{"compound": "Co2 Sb2 Zr1", "space_group": "P-3m1, no. 164", "system": "at 1.5 gigapascals", "method": "DFT-r2SCAN", "volume [Å³ per atom]": 18}
{"compound": "Cu3 Ir1", "space_group": "C2/m, no. 12", "method": "DFT (LDA)", "density of states within about 0.2 eV of the Fermi level [states/eV per atom]": 0.676, "mean Fermi velocity [10⁵ m/s]": 3.807}
{"compound": "Ge1 H4", "space_group": "I-43m, no. 217", "system": "at 1 gigapascals", "method": "mBEEF", "remark": "doubtful", "mean electron mass [electron masses]": 1.02}
{"compound": "HgZn2Te3", "space_group": "Imm2", "method": "DFT-r2SCAN", "hole mass (harmonic mean over directions) [m_e]": 0.169}
{"compound": "Pb2Zr3O8", "space_group": "C2/m", "system": "+1% biaxial strain in the (010) plane", "method": "DFT-PBEsol", "theoretical band gap [eV]": 3.1}
{"compound": "As2 K1 Tl1 Zn2", "space_group": "P-3m1, no. 164", "system": "with the lattice vectors of KTlZn2P2", "method": "DFT-r2SCAN", "hole mass (harmonic mean over directions) [m_e]": 0.170}
{"compound": "MoNiAg2Al6", "space_group": "Amm2", "system": "-3% uniaxial strain along [100]", "method": "DFT-PBEsol", "volume [Å³ per atom]": 15}
{"compound": "RbClF6", "space_group": "R-3m", "system": "on the lattice of KClF6", "method": "DFT-HSE06", "theoretical smallest direct gap [eV]": 4.578}
{"compound": "Fe7 Ir1", "space_group": "P4/mmm, no. 123", "method": "DFT-HSE06", "net moment [μB per atom]": 2.7}
{"compound": "PtTa2Te6", "space_group": "P-1", "method": "vdW-DF", "density of states within about 0.2 eV of the Fermi level [states/eV per atom]": 0.488}
{"compound": "Al2 F8 Hf1", "space_group": "C2/m, no. 12", "method": "DFT-PBEsol", "bulk modulus [GPa]": 53}
{"compound": "ordered InP0.5As0.5", "space_group": "Pm, no. 6", "system": "+1% isotropic strain within the (100) plane", "method": "DFT-HSE06", "theoretical smallest direct gap [eV]": 0.770}
{"compound": "C5H6N2S5", "space_group": "P-1", "method": "OFR2", "remark": "doubtful: it includes the strain energy of another functional's geometry", "energy of formation [eV per atom]": 0.0}
{"compound": "Cu1 Pt6 Zr1", "space_group": "P4/mmm, no. 123", "system": "at 16 gigapascals", "method": "DFT-PBEsol", "volume [Å³ per atom]": 14}
{"compound": "Al2 Bi1 La1 O6", "space_group": "Imm2, no. 44", "method": "DFT-PBEsol", "energy of formation [eV per atom]": -2.8}
{"compound": "Cr1 Si2", "space_group": "Fddd, no. 70", "method": "DFT-r2SCAN", "median energy of the optical transitions [eV]": 2.634}
{"compound": "Pd1 Pt1 Te6 Zn1", "space_group": "P312, no. 149", "system": "with the lattice vectors of PdPtNiTe6", "method": "BLYP", "theoretical band gap [eV]": 0.0}
{"compound": "Mg3 Nb2 O8", "space_group": "C2/m, no. 12", "system": "uniaxial strain ε = -2% along [100]", "method": "MACE-MPA-0+D3(BJ) (machine-learned potential)", "volume [Å³ per atom]": 12}
{"compound": "In1 Mg1 Sb1", "space_group": "R3m, no. 160", "system": "-2.4% isotropic strain within the (0001) plane", "method": "DFT-r2SCAN", "strain normal to the (0001) plane [%]": 2.589}
{"compound": "Cu1 In1 Te2", "space_group": "R3m, no. 160", "measured": "Cu1 In1 Te2 (I-42d): band gap = 0.98 eV", "method": "DFT-PBEsol", "theoretical band gap [eV]": 0.0}
{"compound": "Au2 In4 Pd1", "space_group": "R-3m, no. 166", "method": "N12", "energy of formation [eV per atom]": -0.2}
{"compound": "LiRhSe2", "space_group": "R-3m", "method": "DFT (LDA)", "lowest optical phonon at the zone centre (negative if imaginary) [cm⁻¹]": 165.3}
{"compound": "Sn3CdO4", "space_group": "R-3m", "method": "MS1", "density of states within about 0.4 eV of the Fermi level [states/eV per atom]": 0.138}
{"compound": "Nb5 Se4", "space_group": "I4/m, no. 87", "method": "r2SCAN+D3(BJ)", "energy of formation [eV per atom]": -0.8}